Calculated properties

crystal	space group	case	measured	method	volume [Å³/atom]
NbTiSe	P4/nmm, No. 129	-	-	rVV10	19.2
Ca2AgBr5	C2/c, No. 15	-	-	GGA-PBEsol	26.6
ZnSiO3	Ibam, No. 72	-	ZnSiO3 (C2/c): volume 11.05 Å³/atom (diffraction)	r²SCAN	13.9
Zr3Sc3Ru2Pd4	I4/mmm	+0.8% biaxial strain in the (110) plane	-	SevenNet-l3i5 (machine-learned potential)	18.2
InSiS3	P-31m	+0.5% biaxial strain in the (0001) plane	-	r2SCAN+D3(BJ)	21.9
AlCuY	P-62m, No. 189	-	-	SevenNet-0 (machine-learned potential)	19.2
In2LiSbTe2	I-4m2, No. 119	-	-	r²SCAN	33.9
Al2GaScN4	Pm, No. 6	at 4 GPa	-	PET-MAD-S 1.6 (machine-learned potential)	11.3
HfSeH2	R-3m	-1% biaxial strain in the (0001) plane	-	rVV10	12.9
Al3Rh2Nb	P4/mmm, No. 123	-	-	LDA	14.0
zinc-blende SrO	-	-	SrO (Fm-3m): volume 17.19 Å³/atom (298 K, diffraction)	r2SCAN+SOC	21.8
Pd2Na	Fd-3m, No. 227	-	-	r2SCAN+SOC	17.7
HfZrSnS6	Cm	-	-	LDA	21.5
AgAl5	P-62m	-	-	LDA	16.1
MgHgZnTe3	Cm	-	-	r2SCAN+D3(BJ)	31.9
SrMg2	I4_1/amd, No. 141	-	SrMg2 (P63/mmc): volume 31.40 Å³/atom (diffraction)	MS-PBEl	32.4